| Compound | Space group | lab value | Method | Result |
|---|---|---|---|---|
| KCu2Se2 | I4/mmm | - | r²SCAN+rVV10 | highest vibration at Γ, without the longitudinal shift 198 cm⁻¹; lowest optical vibration 85 cm⁻¹; frequency of K in step with its own copies 102 cm⁻¹ |
| cubic Ni-Nb-Al compound Ni2NbAl | Fm-3m | - | r2SCAN | highest vibration at Γ, without the longitudinal shift 307 cm⁻¹; lowest optical vibration 117 cm⁻¹; root-mean-square frequency of the vibrations 191 cm⁻¹ |
| Na3AuO | Pm-3m | - | r²SCAN+rVV10 | highest vibration at Γ, without the longitudinal shift 391 cm⁻¹; frequency of the strongest infrared line 391 cm⁻¹; share of the strongest infrared line in the strength of all 52 %; strength of the strongest infrared line 859 km/mol per formula unit; strength per volume of all the infrared lines 17.87 km/mol per Å³ |
| trigonal Cs12Sn2Sb6O | P-3m1 | - | r²SCAN+rVV10 | highest vibration at Γ, without the longitudinal shift 222 cm⁻¹; frequency of the strongest Raman line 149 cm⁻¹; scattering efficiency of the strongest Raman line above 50 cm⁻¹ 2854.6 10⁻⁹ per cm and steradian; scattering efficiency of all the Raman lines above 50 cm⁻¹, longitudinal ones aside 10652.0 10⁻⁹ per cm and steradian; share of the strongest Raman line in the spectrum's area 27 % |
| tetragonal CaFe2Si2 (calcium iron silicide) | I4/mmm | - | r2SCAN | highest vibration at Γ, without the longitudinal shift 368 cm⁻¹; lowest optical vibration 165 cm⁻¹; root-mean-square frequency of the vibrations 260 cm⁻¹ |
| tetragonal CaCl2F8 | I422 | - | r2SCAN | highest vibration at Γ, without the longitudinal shift 529 cm⁻¹; strongest Raman line between 120 and 400 cm⁻¹ 398 cm⁻¹; scattering efficiency of the strongest Raman line between 120 and 400 cm⁻¹ 265.2 10⁻⁹ per cm and steradian; scattering efficiency of all the Raman lines between 120 and 400 cm⁻¹, longitudinal ones aside 538.4 10⁻⁹ per cm and steradian; share of the strongest Raman line between 120 and 400 cm⁻¹ in the spectrum's area 24 % |
| Cs2PdCl2F3 | P4/mmm | - | r2SCAN | highest vibration at Γ, without the longitudinal shift 547 cm⁻¹ |
| orthorhombic BiSF | Pnma | - | r²SCAN+rVV10 | highest vibration at Γ, without the longitudinal shift 316 cm⁻¹ |
| tetragonal K-Au-In compound KAu4In4 | P4_2/nmc | - | r²SCAN+rVV10 | highest vibration at Γ, without the longitudinal shift 179 cm⁻¹; lowest optical vibration -10 cm⁻¹ |
| orthorhombic XeO2F2 | Cmcm | - | r²SCAN+rVV10 | highest vibration at Γ, without the longitudinal shift 872 cm⁻¹; strongest Raman line between 120 and 400 cm⁻¹ 303 cm⁻¹; scattering efficiency of the strongest Raman line between 120 and 400 cm⁻¹ 41.6 10⁻⁹ per cm and steradian; scattering efficiency of all the Raman lines between 120 and 400 cm⁻¹, longitudinal ones aside 117.7 10⁻⁹ per cm and steradian; share of the strongest Raman line between 120 and 400 cm⁻¹ in the spectrum's area 2 % |
| KGeCl3 | P21/m | - | r²SCAN+rVV10 | highest vibration at Γ, without the longitudinal shift 327 cm⁻¹; strongest Raman line between 120 and 400 cm⁻¹ 247 cm⁻¹; scattering efficiency of the strongest Raman line between 120 and 400 cm⁻¹ 726.5 10⁻⁹ per cm and steradian; scattering efficiency of all the Raman lines between 120 and 400 cm⁻¹, longitudinal ones aside 1182.8 10⁻⁹ per cm and steradian; share of the strongest Raman line between 120 and 400 cm⁻¹ in the spectrum's area 55 % |
| cubic Rb4(N3)3I | Im-3 | - | r²SCAN+rVV10 | highest vibration at Γ, without the longitudinal shift 2104 cm⁻¹; strongest Raman line between 120 and 400 cm⁻¹ 121 cm⁻¹; scattering efficiency of the strongest Raman line between 120 and 400 cm⁻¹ 945.0 10⁻⁹ per cm and steradian; scattering efficiency of all the Raman lines between 120 and 400 cm⁻¹, longitudinal ones aside 974.8 10⁻⁹ per cm and steradian; share of the strongest Raman line between 120 and 400 cm⁻¹ in the spectrum's area 90 % |
| monoclinic KZn(SO4)Cl | P2_1 | - | r2SCAN | highest vibration at Γ, without the longitudinal shift 1248 cm⁻¹; frequency of the strongest infrared line 1026 cm⁻¹; share of the strongest infrared line in the strength of all 26 %; strength of the strongest infrared line 915 km/mol per formula unit; strength per volume of all the infrared lines 24.79 km/mol per Å³ |
| rhombohedral NaPaO3 (sodium protactinium oxide) | R-3 | - | r2SCAN | highest vibration at Γ, without the longitudinal shift 668 cm⁻¹; strongest Raman line between 120 and 400 cm⁻¹ 309 cm⁻¹; scattering efficiency of the strongest Raman line between 120 and 400 cm⁻¹ 194.2 10⁻⁹ per cm and steradian; scattering efficiency of all the Raman lines between 120 and 400 cm⁻¹, longitudinal ones aside 247.2 10⁻⁹ per cm and steradian; share of the strongest Raman line between 120 and 400 cm⁻¹ in the spectrum's area 46 % |
| Pb(OH)2 | C2/c | - | r²SCAN+rVV10 | highest vibration at Γ, without the longitudinal shift 3555 cm⁻¹; strongest Raman line between 120 and 400 cm⁻¹ 356 cm⁻¹; scattering efficiency of the strongest Raman line between 120 and 400 cm⁻¹ 453.5 10⁻⁹ per cm and steradian; scattering efficiency of all the Raman lines between 120 and 400 cm⁻¹, longitudinal ones aside 589.9 10⁻⁹ per cm and steradian; share of the strongest Raman line between 120 and 400 cm⁻¹ in the spectrum's area 25 % |
| monoclinic NaSb(PO4)2 | C2/m | - | r2SCAN | highest vibration at Γ, without the longitudinal shift 1307 cm⁻¹; strongest Raman line between 120 and 400 cm⁻¹ 373 cm⁻¹; scattering efficiency of the strongest Raman line between 120 and 400 cm⁻¹ 195.7 10⁻⁹ per cm and steradian; scattering efficiency of all the Raman lines between 120 and 400 cm⁻¹, longitudinal ones aside 260.0 10⁻⁹ per cm and steradian; share of the strongest Raman line between 120 and 400 cm⁻¹ in the spectrum's area 37 % |
| CsIn3GaAs2 | Imm2 | - | r2SCAN | highest vibration at Γ, without the longitudinal shift 220 cm⁻¹; lowest optical vibration 23 cm⁻¹; frequency of Cs in step with its own copies 37 cm⁻¹ |
| hexagonal Ba-Au compound BaAu5 | P6/mmm | - | r2SCAN | highest vibration at Γ, without the longitudinal shift 159 cm⁻¹; lowest optical vibration 49 cm⁻¹; frequency of Ba in step with its own copies 77 cm⁻¹ |
| trigonal BaGe2Cl6 | P-3 | - | r²SCAN+rVV10 | highest vibration at Γ, without the longitudinal shift 288 cm⁻¹ |
| rhombohedral KNbO3 | - | highest zone-centre phonon = 600 cm⁻¹ (A1(TO) frequency) | r2SCAN | highest vibration at Γ, without the longitudinal shift 591 cm⁻¹; strongest Raman line between 120 and 400 cm⁻¹ 230 cm⁻¹; scattering efficiency of the strongest Raman line between 120 and 400 cm⁻¹ 3407.8 10⁻⁹ per cm and steradian; scattering efficiency of all the Raman lines between 120 and 400 cm⁻¹, longitudinal ones aside 6732.0 10⁻⁹ per cm and steradian; share of the strongest Raman line between 120 and 400 cm⁻¹ in the spectrum's area 38 % |
| tetragonal RaHBr | P4/nmm | - | r2SCAN | highest vibration at Γ, without the longitudinal shift 831 cm⁻¹; frequency of the strongest infrared line 683 cm⁻¹; share of the strongest infrared line in the strength of all 70 %; strength of the strongest infrared line 2482 km/mol per formula unit; strength per volume of all the infrared lines 42.64 km/mol per Å³ |
| orthorhombic TiMoB4 (titanium molybdenum boride) | Pmmm | - | r2SCAN | highest vibration at Γ, without the longitudinal shift 888 cm⁻¹; lowest optical vibration 221 cm⁻¹; root-mean-square frequency of the vibrations 539 cm⁻¹ |
| tetragonal LaRhGe3 (lanthanum rhodium germanide) | I4mm | highest zone-centre phonon = 267.1 cm⁻¹ (body-centred tetragonal, non-centrosymmetric, single crystal, 10 K, Raman scattering) | r2SCAN | highest vibration at Γ, without the longitudinal shift 254 cm⁻¹; lowest optical vibration 99 cm⁻¹; frequency of La in step with its own copies 98 cm⁻¹ |
| monoclinic SrNb2O6 (strontium niobium oxide) | C2/m | - | r2SCAN | highest vibration at Γ, without the longitudinal shift 858 cm⁻¹; strongest Raman line between 120 and 400 cm⁻¹ 134 cm⁻¹; scattering efficiency of the strongest Raman line between 120 and 400 cm⁻¹ 227.0 10⁻⁹ per cm and steradian; scattering efficiency of all the Raman lines between 120 and 400 cm⁻¹, longitudinal ones aside 696.6 10⁻⁹ per cm and steradian; share of the strongest Raman line between 120 and 400 cm⁻¹ in the spectrum's area 15 % |
| tetragonal CaOs2P2 (calcium osmium phosphide) | I4/mmm | - | r2SCAN | highest vibration at Γ, without the longitudinal shift 409 cm⁻¹; lowest optical vibration 111 cm⁻¹; root-mean-square frequency of the vibrations 251 cm⁻¹ |
| tetragonal CaCo2Si2 (calcium cobalt silicide) | I4/mmm | - | r2SCAN | highest vibration at Γ, without the longitudinal shift 403 cm⁻¹; lowest optical vibration 217 cm⁻¹; frequency of Ca in step with its own copies 202 cm⁻¹ |
| hexagonal LaAcBr4F2 | P-6m2 | - | r²SCAN+rVV10 | highest vibration at Γ, without the longitudinal shift 325 cm⁻¹; strongest Raman line between 120 and 400 cm⁻¹ 143 cm⁻¹; scattering efficiency of the strongest Raman line between 120 and 400 cm⁻¹ 216.8 10⁻⁹ per cm and steradian; scattering efficiency of all the Raman lines between 120 and 400 cm⁻¹, longitudinal ones aside 229.4 10⁻⁹ per cm and steradian; share of the strongest Raman line between 120 and 400 cm⁻¹ in the spectrum's area 67 % |
| monoclinic ordered Sn0.5Ge0.5ClF | Pc | - | r²SCAN+rVV10 | highest vibration at Γ, without the longitudinal shift 438 cm⁻¹; strongest Raman line between 120 and 400 cm⁻¹ 240 cm⁻¹; scattering efficiency of the strongest Raman line between 120 and 400 cm⁻¹ 208.5 10⁻⁹ per cm and steradian; scattering efficiency of all the Raman lines between 120 and 400 cm⁻¹, longitudinal ones aside 913.4 10⁻⁹ per cm and steradian; share of the strongest Raman line between 120 and 400 cm⁻¹ in the spectrum's area 15 % |
| tetragonal NaMnFeAs2 (sodium manganese iron arsenide) | I-4m2 | - | r2SCAN | highest vibration at Γ, without the longitudinal shift 266 cm⁻¹; lowest optical vibration 74 cm⁻¹; frequency of Na in step with its own copies 78 cm⁻¹ |
| matlockite (PbClF) | - | - | r2SCAN | highest vibration at Γ, without the longitudinal shift 293 cm⁻¹; strongest Raman line between 120 and 400 cm⁻¹ 163 cm⁻¹; scattering efficiency of the strongest Raman line between 120 and 400 cm⁻¹ 174.6 10⁻⁹ per cm and steradian; scattering efficiency of all the Raman lines between 120 and 400 cm⁻¹, longitudinal ones aside 388.1 10⁻⁹ per cm and steradian; share of the strongest Raman line between 120 and 400 cm⁻¹ in the spectrum's area 38 % |
| KZnAs | P63/mmc | - | r2SCAN | highest vibration at Γ, without the longitudinal shift 241 cm⁻¹; frequency of the strongest Raman line 241 cm⁻¹; scattering efficiency of the strongest Raman line above 50 cm⁻¹ 8349.7 10⁻⁹ per cm and steradian; scattering efficiency of all the Raman lines above 50 cm⁻¹, longitudinal ones aside 8349.7 10⁻⁹ per cm and steradian; share of the strongest Raman line in the spectrum's area 100 % |
| CaZnOS | P63mc | - | r2SCAN | highest vibration at Γ, without the longitudinal shift 620 cm⁻¹; strongest Raman line between 120 and 400 cm⁻¹ 196 cm⁻¹; scattering efficiency of the strongest Raman line between 120 and 400 cm⁻¹ 30.3 10⁻⁹ per cm and steradian; scattering efficiency of all the Raman lines between 120 and 400 cm⁻¹, longitudinal ones aside 115.5 10⁻⁹ per cm and steradian; share of the strongest Raman line between 120 and 400 cm⁻¹ in the spectrum's area 14 % |